First-principles data

We ran r²SCAN+rVV10 on YNiSiN in P4/nmm and found that its average volume per atom is 13 Å3/atom.
We ran LDA on BaCaZn in I4mm and found that its average volume per atom is 31 Å3/atom.
We ran PBEsol on SrTlO2Br in P21/m and found that its average volume per atom is 24 Å3/atom.
When tantalum metal in P6₃/mmc is calculated with r2SCAN, the average volume per atom is 19 Å3/atom. Experiment gives Ta (P-421m) a volume of 18.44 Å³/atom (295 K, diffraction).
We ran PET-MAD-S 1.6 (machine-learned potential) on Ga₃Al₂P₄Sb in Imm2 and found that its average volume per atom is 22 Å3/atom.
When SnGe₂SiC₂ in P1 is calculated with MACE-MPA-0 (machine-learned potential) (remark: doubtful: it relaxed to a cell whose proportions differ from the given one's by over 8%), the average volume per atom is 16 Å3/atom.
We ran PET-MAD-S 1.6 (machine-learned potential) on Nb₂Sn₃ in Cmce and found that its average volume per atom is 21 Å3/atom.
We ran AM05 on BaScAuTe₃ in Cmcm and found that its average volume per atom is 30 Å3/atom.
When NiCu2 in P-3m1 is calculated with LDA, the average volume per atom is 11 Å3/atom.
When Zr₂Mo₃Si₄ in P2₁/c is calculated with PBEsol, the average volume per atom is 15 Å3/atom.
We ran PBEsol on Sr₄Ca₆PdIr₃ in P1 and found that its average volume per atom is 29 Å3/atom.
We ran MEAM (force field) on MnCo₁₀Ni in Pmm2 and found that its average volume per atom is 11 Å3/atom.